DFT results

Within r2SCAN meta-GGA, Hf$_2$AuH$_2$ [No. 139] is found to have a V/N of 13.0 Å3/atom.

fct CoPt was studied in r2SCAN meta-GGA, where its V/N equals 13.3 Å3/atom. Experiment gives it a volume of 13.34 Å³/atom (diffraction).

Within HSE06 hybrid DFT, chalcopyrite BeSnAs$_2$ is found to have a V/N of 22.1 Å3/atom.

K2PbO3 [Cmc21] was studied in HSE06 hybrid DFT, where its V/N equals 18.7 Å3/atom. In experiments on K2PbO3 (P63/mcm), the volume is 15.87 Å³/atom (diffraction).